First-principles data

1. orthorhombic LaSO (Cmce): r2SCAN lattice parameter a 13.25 Å, b 5.945 Å, lattice parameter c 5.940 Å, density ρ 5.310 g cm⁻³, average nearest-neighbor distance 2.289 Å; vs experiment: a = 13.215, b = 5.943, c = 5.938 Å (diffraction, on the paper's own axes)
2. triclinic AgAuGa2Te8 (P-1): HISS (remark: doubtful: it relaxed to a cell whose proportions differ from the given one's by over 8%) calculated bandgap 0.43 eV
3. ZrTa3C4 (C2/m), +1.6% uniaxial strain along [100], other dimensions held: vdW-DF-cx density of states within about 0.2 eV of the Fermi energy 0.303 states/eV per atom
4. FePt3Cd2 (P4/mmm): WC density of states within about 0.2 eV of the Fermi energy 0.570 states/eV per atom, spin polarization near EF -52.79 %, maximum spin magnetic moment on a single atom 3.089 μB
5. tetragonal AgCd2InS4 (I-42m): r2SCAN calculated Eg^dir 1.099 eV
6. tetragonal CrPt5 (P4/mmm): optB88-vdW density of states within about 0.2 eV of the Fermi energy 1.285 states/eV per atom, spin polarization near EF 7.45 %, maximum spin magnetic moment on a single atom 0.753 μB
7. tetragonal BeHg3S4 (I-42m): HSE06 me* 0.14 m₀
8. CrFe5Ni (R3m): PBEsol cell volume per atom 10.3 Å^3/atom
9. rhombohedral Ni2CrTaO6 (R3): OFR2 magnetization M 0.30 Bohr magnetons per atom
10. cubic Rb2TaBr6 (Fm-3m): r2SCAN density ρ 4.627 g cm⁻³, average nearest-neighbor distance 2.828 Å, lattice parameter a 10.61 Å, mean bond length between the Rb site and its 12 nearest neighbours 3.751 Å; vs experiment: a = 10.62 Å (single crystal, 296 K, single-crystal X-ray diffraction)
11. cubic FeNbF6 (Fm-3m), at 4.5 GPa: r2SCAN (remark: doubtful: the run may have ended in a false, metastable or unconverged electronic or spin state) density of states within about 0.2 eV of the Fermi energy 0.548 states/eV per atom, spin polarization near EF -100 %
12. Nb4N3 (Cmmm): r2SCAN density ρ 8.251 g cm⁻³, average nearest-neighbor distance 2.187 Å, lattice parameter a 6.263 Å, b 8.700 Å, lattice parameter c 3.056 Å, Nb-site bond distance averaged over the first neighbor shell 2.203 Å; vs experiment: NbN0.75 (alloy, tetragonal, I4/mmm): density 8.32 g/cm³ (300 K, 42.9 at.% N)
13. TaW2 (Fd-3m): PET-MAD-S 1.6 (machine-learned potential) isotropic aggregate VP 4.697 km/s, polycrystalline transverse sound velocity 2.445 km/s, Debye temperature derived from elastic moduli 316.5 K
14. rhombohedral ordered Si0.375Ge0.625 (R3m), +3% biaxial strain in the (0001) plane: PBEsol strain energy per atom 20.81 meV/atom, average of the two in-plane principal stresses (tension taken as positive) 4.927 GPa
15. orthorhombic ytterbium diiodide (Pnnm), +1.8% shear strain between [001] and [100]: r2SCAN absorption edge at α = 10 μm⁻¹ 5.014 eV, reflectance at 589 nm 11.68 %, optical constant n at 589 nm 2.039, Im(ñ) at 589 nm 0.000, optical constant n at 193 nm 2.575, Im(ñ) at 193 nm 1.477
16. rhombohedral ordered Li0.5K0.5PbCl3 (R3), on the lattice of LiAgPb2Cl6: HSE06 absorption edge at α = 10 μm⁻¹ 4.722 eV, reflectance at 589 nm 12.16 %, optical constant n at 589 nm 2.071, Im(ñ) at 589 nm 0.000, optical constant n at 193 nm 2.507, Im(ñ) at 193 nm 1.445